Simulation summary

KMnH2Cl8 (P-1); r2SCAN+U+rVV10 shifted to the HSE06 gap; refractive index at 589 nm (at 3° from a): 1.74; refractive index at 589 nm (nearly perpendicular to the ab plane): 1.91; refractive index at 589 nm (at 9° from b): 2.12
Ti3Rh2IrGa3 (P-62m); r2SCAN; field gradient Vzz (Ir): 33.7 ×10²¹ V/m²; field gradient's asymmetry (Ir): 0.00; quadrupole coupling size (Ir): 664 MHz; highest NQR line (Ir): 332 MHz
germania (GeO2) (I-4m2), at a temperature of 300 K; r2SCAN; lattice thermal conductivity (a): 6.5 W/(m K); lattice thermal conductivity (b): 6.5 W/(m K); lattice thermal conductivity (c): 16 W/(m K); vs experimental value: GeO2 (P42/mnm): thermal conductivity 52.9 W/(m K) (film, 1100 nm, along c, 300 K, time-domain thermoreflectance)
Sc7Hf2 (P-31m); r2SCAN; mean Bader charge (Sc): 0.61 e; mean Bader charge (Hf): -1.83 e